Simulation summary

According to r²SCAN, PbZrO3 [P4mm] has an effective mass of electrons of 0.34 m_0. At the r²SCAN level, PtPd3Ge4 [Pm] (+2.25% shear strain between [100] and [010]) shows a theoretical band gap Eg of 0.00 eV. According to MS0, Ga4NAs3 [Cm] (at 5 GPa) has a density of electronic states g(E) within roughly 0.2 eV on either side of the Fermi level of 0.030 states/eV per atom. According to SevenNet-0 (machine-learned potential), Sc4TeS2 [Cmcm] (+1.5% biaxial strain in the (010) plane) has a strain energy per atom of 1.498 meV atom⁻¹ and an average in-plane normal stress (+ tensile, − compressive) of 0.790 GPa. At the HSE12 level, Hf3Pd4Si4 [Immm] shows a theoretical band gap Eg of 0.00 eV. At the PET-OMat-S (machine-learned potential) level, Nb2Cr3N5 [P-6m2] shows a volume per atom of 9.4 A^3/atom. At the r²SCAN+SOC level, SrCa3Pt2Pd [R3m] (R3m order with 25% unlike pairs) (remark: doubtful: it includes the strain energy of another functional's geometry) shows a formation enthalpy of -0.76 eV per atom. At the PBEsol+DMFT level, Nb6C [P-31m] shows a largest persistent d-electron local moment in the paramagnet of 0.109 μ_B, a maximum equal-time d-shell moment of 1.726 μ_B and a quasi-particle mass in units of the bare band mass of 1.110. According to OFR2, HfRhP [Pnma] has a density of electronic states g(E) within roughly 0.4 eV on either side of the Fermi level of 0.215 states/eV per atom. According to SCAN, MnO2 [Pnnm] has a magnetization M of 0.00 μB per atom. According to PET-MAD-S 1.6 (machine-learned potential), Sr3SnSe [Pm-3m] has a speed of sound (longitudinal, polycrystalline) of 4.056 km/s, a speed of sound (shear waves, polycrystal) of 2.294 km/s and a θD^el of 223.8 K. According to PET-MAD-S 1.6 (machine-learned potential), Sn4AlC2Se [P-6m2] has a Hill shear modulus of 39.58 GPa, an aggregate Young's modulus Y (VRH) of 99.21 GPa, an elastic stiffness c11 of 122.3 GPa, an elastic stiffness c12 of 40.86 GPa, an elastic stiffness c13 of 36.44 GPa and an elastic stiffness c33 of 131.2 GPa. At the TPSS level, L12 PtNi3 [Pm-3m] shows a power reflection coefficient at 589 nm of 70.71 %, a RI at 589 nm of 2.388, an Im(ñ) at 589 nm of 4.598, a RI at 193 nm of 1.360 and an Im(ñ) at 193 nm of 1.796. At the r²SCAN-L level, IrAl2 [Fm-3m] shows a density of electronic states g(E) within roughly 0.2 eV on either side of the Fermi level of 0.423 states/eV per atom and a mean Fermi speed of 8.431 10⁵ m/s. According to r²SCAN, MgRh4ZnGa2 [P4/mmm] (P4/mmm order with 33% unlike pairs) has a theoretical band gap Eg of 0.00 eV. At the PBEsol level, Ag5Pd5Sn2 [Pmmm] (Pmmm order with 67% unlike pairs) shows a formation enthalpy of -0.23 eV per atom. At the v2-sregTM level, FeCoNi [P3m1] (on the lattice of RuCoNi) shows a magnetization M of 1.71 μB per atom. Experiment gives unstrained Fe0.333Co0.333Ni0.333 (alloy, Fm-3m) a saturation moment per atom of 1.702 μB (5 K, SQUID magnetometry). According to PBE0, C6H4FNO2 [P1] (at 2 GPa) has a theoretical band gap Eg of 4.74 eV. At the r²SCAN level, Ga3Al3P4Sb2 [P3m1] shows an elastic stiffness c33 of 156.6 GPa, an elastic stiffness c44 of 38.31 GPa, a Poisson's ratio (Voigt–Reuss–Hill average) of 0.246, an empirical Vickers hardness estimate of 6.669 GPa, a speed of sound (longitudinal, polycrystalline) of 5.774 km/s and a speed of sound (shear waves, polycrystal) of 3.353 km/s. At the r²SCAN level, La2NiCdO6 [R3] (R3 order with 43% unlike pairs) shows a formation enthalpy of -2.37 eV per atom. At the HSE06 level, H2Ca2O3 [P-3m1] (-0.8% uniaxial strain along [11-20]) shows a theoretical smallest valence-to-conduction band gap at the same k-point of 5.684 eV and a median optical transition energy E_med of 11.75 eV. According to SOGGA11, Co3Pt2 [P-3m1] (+0.75% biaxial strain in the (0001) plane) has a volume per atom of 13.4 A^3/atom. According to HSE06, Y6Rh2Al5GaGe4 [Amm2] has a theoretical band gap Eg of 0.00 eV. At the PBEsol level, ordered Hf2.5Ti1.5W3 [Pm] shows a volume per atom of 17.3 A^3/atom. At the HISS level, V4Mn [I4/m] shows a frequency of the lowest Γ-point optical mode (negative values denote imaginary frequencies) of 212.8 cm⁻¹. At the PBEsol level, TiRuP2O8 [Amm2] shows a formation enthalpy of -1.53 eV per atom. According to PBEsol+SOC, MoPt3 [Pm-3m] (-1.5% biaxial strain in the (001) plane) has a magnetization M of 0.32 μB per atom. At the MACE-MPA-0 (machine-learned potential) level, MnCoNbSi2 [I-4m2] (remark: not the ground state) shows a volume per atom of 13.0 A^3/atom. At the WC level, InGa3BAs5 [R3m] (at 8 GPa) shows a density of electronic states g(E) within roughly 0.2 eV on either side of the Fermi level of 0.028 states/eV per atom. According to r²SCAN+D3(BJ), Ga6P2AsSb3 [P3m1] (on the lattice of Al6P2AsSb3) has a theoretical band gap Eg of 0.00 eV. According to SevenNet-l3i5 (machine-learned potential), Ti5MoFe6 [Immm] has a Hill shear modulus of 46.79 GPa, an aggregate Young's modulus Y (VRH) of 129.4 GPa, a Poisson's ratio (Voigt–Reuss–Hill average) of 0.383, a speed of sound (longitudinal, polycrystalline) of 5.860 km/s, a speed of sound (shear waves, polycrystal) of 2.556 km/s and a θD^el of 365.9 K. According to r²SCAN, CuGe [P2_13] has a formation enthalpy of 0.30 eV per atom.